Calculated properties

When orthorhombic Br1 Cl2 K3 [Immm] is calculated with PBE, the mean atomic volume is 34.2 Å3/atom. When Ga3AlSb3As [R3m] is calculated with PBEsol, the mean atomic volume is 27.3 Å3/atom. When orthorhombic In1 Li3 Se2 [Cmme] (at 1 GPa) is calculated with MACE-MPA-0 (machine-learned potential), the mean atomic volume is 24.5 Å3/atom. We ran AM05 on trigonal ordered CdSe0.5Te0.5 [P3m1] and found that its mean atomic volume is 31.6 Å3/atom. When monoclinic ordered Cd2Sn0.5Si0.5O4 [P2/m] is calculated with PBEsol, the mean atomic volume is 11.8 Å3/atom. We ran r2SCAN on cubic O3 Sn1 Sr1 [Pm-3m] (at 20 GPa) and found that its mean atomic volume is 12.2 Å3/atom. When O3 Sn1 Sr1 (Pnma) at ambient pressure is measured, the volume is 13.07 Å³/atom (diffraction). We ran PBE on sinoite (Si2N2O) and found that its mean atomic volume is 12.2 Å3/atom. As measured, it has a volume of 11.82 Å³/atom (diffraction). We ran PET-MAD-S 1.6 (machine-learned potential) on fluorite-type Al2Cu and found that its mean atomic volume is 15.9 Å3/atom. Experiment gives Al2Cu (I4/mcm) a volume of 14.96 Å³/atom (diffraction). We ran PBE on tetragonal Cu1 Gd2 O4 [I4/mmm] (-0.5% [001] uniaxial strain) and found that its mean atomic volume is 13.0 Å3/atom. Experimentally, unstrained Cu1 Gd2 O4 (I4/mmm) has a volume of 12.85 Å³/atom (diffraction). We ran LDA on orthorhombic Mg1 Ni1 Zn1 [Imma] (at 9 GPa) and found that its mean atomic volume is 12.8 Å3/atom. We ran PBEsol on monoclinic Hf1 N6 W5 [C2/m] and found that its mean atomic volume is 10.7 Å3/atom. When hexagonal Mo1 Se4 V1 [P-6m2] is calculated with optB88-vdW, the mean atomic volume is 21.2 Å3/atom. We ran MACE-MPA-0 (machine-learned potential) on Ta3WC4 [C2/c] and found that its mean atomic volume is 11.0 Å3/atom. When cubic Mg1 Pb3 [Pm-3m] is calculated with PBEsol, the mean atomic volume is 27.8 Å3/atom. We ran PBEsol on LaCrGe3 [P63/mmc] (-3% biaxial strain in the (10-10) plane) and found that its mean atomic volume is 17.6 Å3/atom. Measurements on unstrained LaCrGe3 (P63/mmc) find a volume of 19.20 Å³/atom (295 K, diffraction). We ran PBEsol on monoclinic ordered Mg0.375Zn0.625S [Pm] and found that its mean atomic volume is 20.5 Å3/atom.